Computed values

Within r2SCAN, perovskite KZnF3 [Pm-3m] is found to have an electronic permittivity of 2.27. As measured, it has an electronic permittivity of 2.17 (single crystal, infrared reflectivity at room temperature).
Within r²SCAN, corrected for spin-orbit coupling, Bi2MoO6 [P21/c] is found to have a formation energy of -1.63 eV/atom.
NaClO3 [P213] was studied in HSE06 (remark: of the electrons alone, at long wavelengths), where its refractive index equals 1.48 and its birefringence equals 0.000. Measurements on it find a refractive index of 1.5151 (G0_3, at 589 nm).
Within MS2, rock-salt calcium telluride is found to have a formation energy of -1.74 eV/atom. In experiments on CaTe (Fm-3m), the formation enthalpy is -263.6 kJ/mol (B1, 298.15 K).
Within vdW-DF2, A15 SnV3 is found to have a lattice constant a of 5.053 Å. When it is measured, a = 4.96 Å (beta-W type, polycrystal, X-ray diffraction).
rock-salt CsF [Fm-3m] was studied in PBE, where its formation energy equals -2.64 eV/atom. Experimentally, it has a formation enthalpy of -553.4 kJ/mol (298.15 K, evaluated thermochemical data).
DyFeO3 [Pnma] was studied in BLYP (remark: in its own antiferromagnetic order; 4f moments left out), where its magnetic moment equals 0.00 μB/atom.
orthorhombic ferrous sulfate [Pnma] was studied in optB86b-vdW, where its spin moment of Fe equals 3.31 μB. In experiments on FeSO4 (orthorhombic, Cmcm), the ordered moment is 4.1 μB (for Fe, 4.2 K).
Within HSE06, BiMn2O5 [Pbam] (on the r2SCAN+D3 structure) (remark: on the structure from r²SCAN+D3, of the electrons alone, at long wavelengths) is found to have a refractive index of 2.52 and a birefringence of 0.260.
calcite-type FeBO3 [R-3c] (on the r2SCAN+U structure) was studied in PBE0, where its computed band gap equals 4.44 eV.
Within AM05, orthorhombic NbCsB2O6 [Pmn21] is found to have a volume of 15.0 Å³/atom. Experimentally, it has a volume of 14.58 Å³/atom (diffraction).
B2 RhAl [Pm-3m] was studied in revPBE+D3, where its volume equals 12.8 Å³/atom.
filled skutterudite Ru4CeP12 was studied in revTPSS, where its volume equals 15.2 Å³/atom.
zinc-blende cadmium telluride [F-43m] was studied in r2SCAN, where its volume equals 35.2 Å³/atom. In experiments on it, the volume is 34.01 Å³/atom (diffraction).
Within r²SCAN0, Ba4Cu3Ge20 [Pm-3n] is found to have a lattice constant a of 10.653 Å. When it is measured, a = 10.676 Å (diffraction).
monoclinic In2Ag2GeSe6 [Cc] was studied in AM05, where its computed band gap equals 0.38 eV. Experimentally, it has an optical gap of 1.59 eV (single crystal, 200 K).
Within optB88-vdW, chalcopyrite cadmium silicon phosphide is found to have a computed least direct gap of 1.46 eV. When it is measured, the smallest direct gap is 2.71 eV (chalcopyrite, 90 K, thermoreflectance).
zinc-blende CdS [F-43m] was studied in HSEsol, where its volume equals 24.6 Å³/atom. Experiment gives it a volume of 24.81 Å³/atom (diffraction).
Within r²SCAN0, zircon-type lutetium phosphate is found to have an elastic constant C33 of 416 GPa, an elastic constant C44 of 89.9 GPa and an elastic constant C66 of 23.7 GPa. Measurements on it find a C33 of 382 GPa (Brillouin scattering), a C44 of 84.6 GPa (Brillouin scattering) and a C66 of 21.7 GPa (Brillouin scattering).
orthorhombic SnMgSrSe4 [Fdd2] was studied in rev-vdW-DF2, where its lattice constant a equals 21.810 Å, its lattice constant b equals 21.974 Å and its lattice constant c equals 13.462 Å. Experiment gives SnMgSrSe4 (Fdd2) a = 21.76, b = 21.858, c = 13.406 Å (293 K, diffraction, on the paper's own axes).
Within PBE, stage-1 rubidium graphite is found to have a formation energy of -0.04 eV/atom. As measured, RbC8 (Fddd) has a formation enthalpy of -48.5 kJ/mol (from graphite and excess metal).
Within vdW-DF2, monoclinic InRbS2 [C2/c] is found to have a lattice constant a of 11.466 Å, a lattice constant b of 11.465 Å, a lattice constant c of 15.959 Å and a cell angle β of 100.38 degrees. In experiments on it, a = 11.065, b = 11.064, c = 15.58 Å (single crystal, 153 K, single-crystal X-ray diffraction, on the paper's own axes).
Within PBE+D3, L12 Pd3La [Pm-3m] is found to have a lattice constant a of 4.165 Å. As measured, it has a = 4.233 Å (ordered Cu3Au type).
9R-BaRuO3 [R-3m] was studied in HSEsol (remark: the highest polar mode's), where its TO phonon at Γ equals 731 cm⁻¹.